DFT results

Formula & Symmetry & System & experiment & Theory & Remark & Theoretical electronic band gap [eV] \\
\hline
silicon-XII & - & - & Si (diamond structure, Fd-3m): band gap = 1.12 eV & SCC-DFTB (tight binding) & - & 0.66 \\
KLaSiS4 & P21/m & +2.4% biaxial strain in the (001) plane, other dimensions held & - & HSE06@PBE & - & 3.95 \\
tin carbide (SnC) & P6₃mc, No. 186 & - & - & DFT (PBE) & - & 0.71 \\
GaInAs₂ & Aem2, No. 39 & -1.5% strain along [001], no Poisson relaxation & Ga0.5In0.5As (alloy): band gap = 0.8 eV (polycrystal, 100 K, direct, n = 5e16 to 2.5e18 cm-3, photoconductivity) & revPBE & - & 0.00 \\
GaIn₃N₂As₂ & P-4m2, No. 115 & under biaxial strain of +2% in the (100) plane, other dimensions fixed & - & DFT (PBEsol) & - & 0.00 \\
GeSiO₄ & C222₁, No. 20 & shear strain of +1.2% between the [010] and [100] directions & - & HSE06@PBE & - & 5.94 \\
zirconium diselenide (ZrSe₂) & - & 2D sheet, uniaxial strain of +6% in the sheet plane, transverse to the shortest primitive vector & - & HSE06@PBE & - & 1.28 \\
gamma-indium monoselenide & R3m, No. 160 & [11-20] axis strained uniaxially by +0.8% & unstrained InSe (rhombohedral, R3m): band gap = 1.32 eV (indirect) & HSE06+D3(BJ)-ATM & - & 0.95 \\
GeBiSb₃Te₇ & P3m1, No. 156 & [1-100] axis strained uniaxially by -0.8% & - & PBE0@PBE & doubtful: the step to a band edge, which was taken from another method's bands, may not hold here & 0.79 \\
alpha-quartz silicon dioxide & P3₂21, No. 154 & [0001] axis strained uniaxially by +2% & unstrained SiO2 (quartz, P3121): band gap = 9.0 eV (approximate) & PBE0@PBE & - & 8.23 \\
ZnFe₂LiAs₂ & Pmma, No. 51 & (001) plane strained biaxially by +2% & - & DFT (PBEsol) & - & 0.00 \\
calcium titanium oxide (CaTiO₃) & P4mm, No. 99 & constrained to the PbTiO₃ lattice & unstrained CaTiO3 (orthorhombic perovskite, Pnma): band gap = 3.5 eV & r2SCAN meta-GGA & - & 2.81 \\
w-boron nitride & - & - & BN (phase not stated): band gap = 6.4 eV (300 K, indirect) & GW (G₀W₀@PBE) & - & 6.75 \\
ZrAl₂SrO₆ & R32, No. 155 & - & - & DFT (PBEsol) & - & 3.57 \\
BaTi2HfO6 & P4/mmm & on the lattice of SrTi2HfO6 & - & LAK & - & 0.00 \\
Tl₃AsSe₂S & Cm, No. 8 & [001] axis strained uniaxially by +1.6% & - & DFT (PBE) & - & 0.93 \\